Simulation summary

CdCoNiPb [F-43m], at the lattice parameters of CdRhNiPb; r²SCAN-L; magnetic moment 0.38 μB/atom
double perovskite Ba2ZnWO6; SCAN (remark: doubtful: it includes the strain energy of another functional's geometry); formation energy -2.73 eV/atom
BFCl2 [Cmcm], at p = 3 GPa; PET-OMat-S+D3(BJ) (machine-learned potential); lowest optical phonon at the zone centre (negative if imaginary) 46.65 cm⁻¹
AlB4N5 [Imm2]; r2SCAN (remark: doubtful); hole mass (harmonic mean over directions) 0.746 m_e
Cs3H2F [Immm], +1.5% isotropic strain within the (001) plane; SevenNet-l3i5 (machine-learned potential); volume 34.1 Å³/atom
Ba2SrO3 [P-3m1]; r2SCAN; lowest optical phonon at the zone centre (negative if imaginary) 57.51 cm⁻¹; mean lattice thermal conductivity at 300 K 3.013 W/(m K); lattice thermal conductivity across the c axis at 300 K 3.010 W/(m K); lattice thermal conductivity along the c axis at 300 K 3.019 W/(m K); mean lattice thermal conductivity at 300 K with a single isotope of each element 3.018 W/(m K)
3R-NbS2; optB88-vdW (remark: without LO-TO splitting); highest zone-center phonon 376 cm-1 [lab value: highest zone-centre phonon 450 cm⁻¹ (3-layer polytype, Raman spectroscopy)]
Sc2Te [P6_3mc]; HSE06; density of states within about 0.2 eV of the Fermi level 1.016 states/eV per atom
Cr5Ta [P6/mmm]; OFR2; volume 12.8 Å³/atom
Sr2SH2 [I4/mmm]; LDA; volume 17.7 Å³/atom
InGeTe2 [R-3m], +1.5% biaxial strain in the (0001) plane; HSE06 (remark: without LO-TO splitting); highest zone-center phonon 145 cm-1
NbW [Cmmm]; PET-OMAD-S (machine-learned potential); shear modulus (Hill average) 66.83 GPa; Young's modulus (Hill average) 181.8 GPa; Poisson's ratio (Hill average) 0.360; longitudinal speed of sound in a polycrystal 4.686 km/s; transverse speed of sound in a polycrystal 2.191 km/s; elastic Debye temperature 288.4 K
K2AlGaSe4 [I-4]; LAK; volume 29.4 Å³/atom
BaAgGa3 [I-4m2]; r2SCAN; density of states within about 0.2 eV of the Fermi level 0.415 states/eV per atom
Ag2CdGeS2TeSe [P1]; r2SCAN; highest zone-centre vibration of the computed cell 358.1 cm⁻¹; energy of mixing from Ag2CdGeS2Te2 and Ag2CdGeS2Se2 in the C2 structure 2.916 meV/atom
Ba3S2Se [P-3m1]; r2SCAN; electron effective mass 0.44 m_e
CdPdAu6 [I4/mmm]; SCAN (remark: doubtful: it includes the strain energy of another functional's geometry); formation energy -0.14 eV/atom
hexagonal diamond Si, uniaxial [0001] strain of -1%; modified Tersoff (force field) (remark: without LO-TO splitting); highest zone-center phonon 621 cm-1 [lab value: unstrained Si (4-layer polytype, P63/mmc): highest zone-centre phonon 516 cm⁻¹ (powder, Raman at room temperature)]
Sc2ZrAlC [P4/mmm]; HSE12s; density of states within about 0.2 eV of the Fermi level 0.334 states/eV per atom
ZnLaPt2Al2 [P-3m1], at the lattice parameters of MgLaPt2Al2; mBEEF; density of states within about 0.2 eV of the Fermi level 0.426 states/eV per atom
Ag2TlBSe4 [I-4]; LDA; formation energy -0.09 eV/atom
ZnZrO3 [R3c]; rigid-ion Morse (force field); volume 11.5 Å³/atom
Ti4Mo3Cu [Pmmm]; HSE06; calculated band gap 0.00 eV
TaW2MoCo2 [Fmm2], at the lattice parameters of TaNb2MoCo2; HSE06; density of states within about 0.2 eV of the Fermi level 0.446 states/eV per atom